HSE06 run on InBF4 in I-42m finished: volume per atom = 18 Å³/atom; vs observed: InBF4 (Pnma): volume = 16.09 Å³/atom (diffraction)
r2SCAN run on ZnTe in P6422, +1.2% biaxial strain in the (11-20) plane finished: volume per atom = 26 Å³/atom; vs observed: unstrained ZnTe (F-43m): volume = 28.22 Å³/atom (diffraction)
SevenNet-l3i5 (machine-learned potential) run on Ta3S in #223 finished: formation enthalpy = 0.0 eV atom⁻¹
HSE06 run on LaFe2C2 in I4/mmm, +4.5% biaxial strain in the (001) plane finished: theoretical band-gap energy = 0.0 eV
RPA@r2SCAN run on InBPAs in #156 finished: formation enthalpy = 0.1 eV atom⁻¹
HSEsol run on CaAu2Si2 in #69 finished: theoretical band-gap energy = 0.0 eV
LDA run on C4BiSbO6 in #8 finished: theoretical band-gap energy = 2.1 eV
LDA run on 2H-SnS2 in #164 finished: volume per atom = 21 Å³/atom
HSE06 run on K2BaSnI6 in R3, -1.6% uniaxial strain along [11-20] finished: mean lateral strain ε_lat = 0.649 %
r2SCAN run on In3Al2GaN6 in #12 finished: formation enthalpy = -0.3 eV atom⁻¹
WC run on MgZnGeO4 in #74 finished: volume per atom = 11 Å³/atom
r2SCAN run on W2TaMo3 in #10, in the Ti2TaMo3 lattice finished: electron-phonon coupling parameter = 0.266, mean free path of electrons at room temperature = 18.36 nm
HISS run on MoRuAu in #42 finished: theoretical band-gap energy = 0.0 eV
r2SCAN+D3(BJ) run on monoclinic NO2 in #14, under 6 GPa finished: theoretical direct band gap = 2.760 eV
HSE06 run on InTe in #225, ε_[111] = -1%, uniaxial finished: density of states within about 0.2 eV of the Fermi energy = 0.457 states/eV per atom, mean Fermi speed = 9.879 10⁵ m/s, energy relative to the unstrained structure = 0.382 meV atom⁻¹, axial stress under uniaxial loading (tensile positive) = -0.308 GPa
r2SCAN run on Hf2SiB6 in #191 finished: density of states within about 0.2 eV of the Fermi energy = 0.184 states/eV per atom